First-principles data

C6H5FN2 [P-1]
functional: rVV10
volume: 10.0 Å³ per atom

Ti3MoAl2 [Cmmm], -3% (100) biaxial strain
functional: PET-MAD-S 1.6 (machine-learned potential)
volume: 15.3 Å³ per atom

AgCuPS4 [I-4], -1.5% (001) biaxial strain
functional: MACE-MPA-0 (machine-learned potential)
volume: 21.9 Å³ per atom

LaInHgS3 [Cmcm], +0.5% axial strain in the [100] direction
functional: PET-OMAD-S+D3(BJ) (machine-learned potential)
volume: 25.3 Å³ per atom

ScCrO4 [I4_1/amd], initial structure: I41/amd
functional: DFT (PBEsol)
volume: 11.5 Å³ per atom

Hf3Zr3PtSb2 [P-62m], +2% (0001) biaxial strain
functional: DFT (PBEsol)
volume: 21.5 Å³ per atom

Ba2BiTaO6 [Pmm2], -3% axial strain in the [010] direction
functional: DFT (PBEsol)
volume: 17.3 Å³ per atom

Al5PAs4 [R-3m], +1.2% axial strain in the [0001] direction
functional: DFT (r2SCAN)
volume: 17.8 Å³ per atom

Hf4ZnGaN2 [P-6m2], +1% axial strain in the [11-20] direction
functional: PET-OMAD-S (machine-learned potential)
volume: 15.2 Å³ per atom

Cu2ZnO4 [Fd-3m]
functional: PET-OMat-S (machine-learned potential)
volume: 10.6 Å³ per atom

FeB [P-6m2]
functional: DFT (PBEsol)
volume: 7.9 Å³ per atom
lab value: FeB (Pnma): volume = 8.23 Å³/atom (300 K, diffraction)

ScPtCoCu [Pmmm]
functional: PET-OMat-S (machine-learned potential)
volume: 14.2 Å³ per atom